{"formula": "trigonal ordered Mg0.25Cd0.75Se0.25Te0.75", "sg": "P3m1, trigonal", "case": "uniaxial strain ε = +1.5% along [11-20]", "xc": "LDA", "calculated smallest direct gap [eV]": 0.563}
{"formula": "trigonal ordered In0.25Al0.75N", "sg": "P3m1, trigonal", "case": "at p = 8 GPa", "xc": "TASK", "calculated smallest direct gap [eV]": 2.410}
{"formula": "monoclinic Sc2Sr2O5", "sg": "C2/m, monoclinic", "xc": "HSE06", "calculated smallest direct gap [eV]": 5.296}
{"formula": "defect stannite Ga2ZnSe4", "xc": "r2SCAN+rVV10", "calculated smallest direct gap [eV]": 1.611, "experiment": "band gap = 2.32 eV (defective stannite, single crystal, 298 K, optical absorption)"}
{"formula": "rhombohedral ordered Mg0.5Cd0.5O", "sg": "R-3m, rhombohedral", "case": "ε_biax = +2% in the (0001) plane, all other strains zero", "xc": "HSE06", "calculated smallest direct gap [eV]": 3.201, "energy relative to the unstrained cell [meV/atom]": 9.042, "mean in-plane stress, positive in tension [GPa]": 6.530}
{"formula": "monoclinic CdCu2GeSSe3", "sg": "Cm, monoclinic", "case": "at p = 2 GPa", "xc": "PBEsol", "remark": "doubtful: the gap is so narrow that the bands may be crossed or inverted", "calculated smallest direct gap [eV]": 0.054}
{"formula": "cubic TiSe2", "sg": "Fd-3m, cubic", "xc": "LC-ωPBE", "calculated smallest direct gap [eV]": 3.691, "experiment": "TiSe2 (P-3c1): band gap = 0.09 eV (film, 3 layers, 10 K, ARPES)"}
{"formula": "Zn3Al2S5Se", "sg": "R3", "case": "-1% biaxial strain in the (0001) plane", "xc": "EV93", "calculated smallest direct gap [eV]": 3.095}
{"formula": "tetragonal ordered SrSe0.5Te0.5", "sg": "P4/mmm, tetragonal", "xc": "HSE06", "calculated smallest direct gap [eV]": 2.702}
{"formula": "rhombohedral PbB2HfO6", "sg": "R-3, rhombohedral", "xc": "LDA", "calculated smallest direct gap [eV]": 4.212}
{"formula": "ScAlTa2O8", "sg": "P2/m", "xc": "HSE06", "calculated smallest direct gap [eV]": 3.831}
{"formula": "monoclinic BiScO3", "sg": "Cc, monoclinic", "case": "(001) in-plane biaxial strain of +3%", "xc": "PBE0", "calculated smallest direct gap [eV]": 5.056, "energy relative to the unstrained cell [meV/atom]": 12.20, "mean in-plane stress, positive in tension [GPa]": 4.548}
{"formula": "monoclinic GaScO3", "sg": "C2/m, monoclinic", "xc": "optB86b-vdW", "calculated smallest direct gap [eV]": 2.525}
{"formula": "trigonal ordered Rb0.5K0.5CdSb", "sg": "P-3m1, trigonal", "xc": "HSE12", "calculated smallest direct gap [eV]": 0.970}
{"formula": "α-Bi2O3", "sg": "P21/c, monoclinic", "xc": "r2SCAN", "calculated smallest direct gap [eV]": 2.975, "experiment": "Bi2O3 (β, tetragonal, P-421c): band gap = 2.58 eV"}
{"formula": "tetragonal Zn2MgSSe2", "sg": "I-4m2, tetragonal", "xc": "MS2", "calculated smallest direct gap [eV]": 2.312}